DFT results

At the DFT (r2SCAN) level, CoFe3B2 (space group Cmmm, no. 65) shows an average volume per atom of 9.0 Å³/atom.
According to r2SCAN0, LiCaF3 (space group C2221) has an average volume per atom of 11.8 Å³/atom.
According to r2SCAN+rVV10, NbTe2 (space group R-3m, no. 166) has an average volume per atom of 27.6 Å³/atom. In the lab, NbTe2 (C2/m) shows a volume of 26.20 Å³/atom (diffraction).
At the DFT (r2SCAN) level, NiCo5 (space group P-3m1, no. 164) shows an average volume per atom of 10.9 Å³/atom.
According to r2SCAN+rVV10, VRbF3 (space group R-3m, no. 166) has an average volume per atom of 15.1 Å³/atom. Experiment gives VRbF3 (Pm-3m) a volume of 14.63 Å³/atom (diffraction).
According to DFT (r2SCAN), HfMg2Se4 (space group Cmmm, no. 65) has an average volume per atom of 23.4 Å³/atom.
At the r2SCAN+rVV10 level, Na4TeO5 (space group I4) shows an average volume per atom of 12.4 Å³/atom. Experimentally, Na4TeO5 (P-1) has a volume of 11.88 Å³/atom (diffraction).
At the DFT (r2SCAN) level, Ti2VCo (space group F-43m) shows an average volume per atom of 14.2 Å³/atom.
According to DFT (r2SCAN), Be2Sc2C2S (space group R-3m, no. 166) has an average volume per atom of 11.5 Å³/atom.
At the DFT (r2SCAN) level, SnNiMn (space group F-43m, no. 216) shows an average volume per atom of 17.1 Å³/atom.
According to DFT (r2SCAN), Ni4CuO5 (space group C2, no. 5) has an average volume per atom of 9.2 Å³/atom.
At the DFT (r2SCAN) level, Cs3Fe4P4O16 (space group P-4, no. 81) shows an average volume per atom of 18.3 Å³/atom.